[PBE+D3(BJ)] In4TeSeS2 (space group P3m1): shear modulus (Hill average) = 14.92 GPa, Young's modulus (Hill average) = 37.91 GPa, elastic constant C11 = 61.99 GPa, elastic constant C12 = 24.71 GPa, elastic constant C13 = 13.32 GPa, elastic constant C33 = 35.31 GPa
[GGA-PBE] ZnSnO3 (space group C2/m), +4.5% uniaxial strain along [001]: volume = 13.0 Å³/atom
[HSE03] alpha-cristobalite SiO2 (space group P41212), +0.75% biaxial strain in the (001) plane: calculated band gap = 7.06 eV; vs measured: unstrained SiO2 (phase not stated): band gap = 9.0 eV (indirect)
[GFN1-xTB (tight binding)] ordered W₀.₅Mo₀.₅Se₂, nanosheet, -0.8% equibiaxial in-plane strain: hole mass (harmonic mean over directions) = 0.973 m_e, energy relative to the unstrained cell = 1.396 meV/atom, mean in-plane stress, positive in tension = -0.897 N/m
[GGA-PBE] manganese dioxide (space group I4/m), spin-restricted: volume = 11.0 Å³/atom; vs measured: MnO2 (I4/m): volume = 11.43 Å³/atom (diffraction)
[PBE+D3(BJ)] SnBi₂P₂I₂ (space group R3m), pressure: 6 GPa: lattice constant a = 3.788 Å, lattice constant c = 43.01 Å, density = 7.947 g/cm³, mean distance to the nearest neighbour = 2.849 Å, shortest distance from Bi to its first shell of neighbours = 2.652 Å, longest distance from Bi to its first shell of neighbours = 3.296 Å
[PBE+D3(BJ)] alpha-magnesium chloride, under biaxial strain of +2.4% in the (0001) plane, other dimensions fixed (remark: without LO-TO splitting): top optical phonon = 327 cm-1
[MACE-MPA-0 (machine-learned potential)] SnSi₂Ge₃ (space group Imm2), -2.4% (001) biaxial strain: energy relative to the unstrained cell = 7.717 meV/atom, mean in-plane stress, positive in tension = -2.157 GPa
[LDA] Cd₃CTe (space group Pmmm): density of states within about 0.2 eV of the Fermi level = 0.252 states/eV per atom
[PBE0@PBE] sodium yttrium bromide (space group Fm-3m): calculated smallest direct gap = 4.941 eV
[PET-OMat-S (machine-learned potential)] niobium carbide (space group P6₃mc): energy of formation = 0.03 eV/atom; vs measured: NbC (Fm-3m): formation enthalpy = -140.7 kJ/mol (298 K)
[rev-vdW-DF2] SrSiS3 (space group R3m): density = 3.381 g/cm³, mean distance to the nearest neighbour = 2.588 Å, lattice constant a = 3.723 Å, lattice constant c = 26.01 Å, mean distance from the Si site to its 6 nearest neighbours = 2.510 Å
[LDA] Pd₄Co₂Si₃ (space group Amm2): net moment = 0.00 μB/atom
[GGA-PBEsol] In₂Ga₂P₃As (space group Pm): energy of formation = -0.24 eV/atom
[GGA-PBEsol] Li₂SrSnS₄ (space group I-42m), pressure: 2 GPa: volume = 20.7 Å³/atom; vs measured: Li2SrSnS4 (I-42m) at ambient pressure: volume = 21.94 Å³/atom (296 K, diffraction)
[GGA-PBEsol] Li₂SnN₂ (space group P-3m1), +1.5% strain along [0001], no Poisson relaxation: calculated band gap = 1.95 eV
[GGA-PBEsol] MgY₂NiCu (space group Cmmm): energy of formation = -0.32 eV/atom
[MACE-MPA-0 (machine-learned potential)] Ti3Mo (space group Fm-3m): volume = 16.2 Å³/atom
[GGA-PBE] Ge₂Bi₃SbTe₈, nanosheet, -1.5% equibiaxial in-plane strain: electron affinity = 3.90 eV
[r²SCAN] RuRh (space group C2): density of states within about 0.2 eV of the Fermi level = 0.925 states/eV per atom
[GGA-PBEsol] fluorite-type PtIn₂: density of states within about 0.2 eV of the Fermi level = 0.375 states/eV per atom, mean Fermi velocity = 11.50 10⁵ m/s
[HSE06@PBE] Pb₂BiNbO₆ (space group Amm2), -2% (010) biaxial strain: calculated band gap = 2.73 eV
[GGA-PBEsol] ordered Mg₀.₅Zn₀.₅O (space group Cm): shear modulus (Hill average) = 42.57 GPa, Young's modulus (Hill average) = 115.2 GPa
[LDA] TiO2(B) (space group C2/m): energy relative to the Pbca structure = 8.83 meV/atom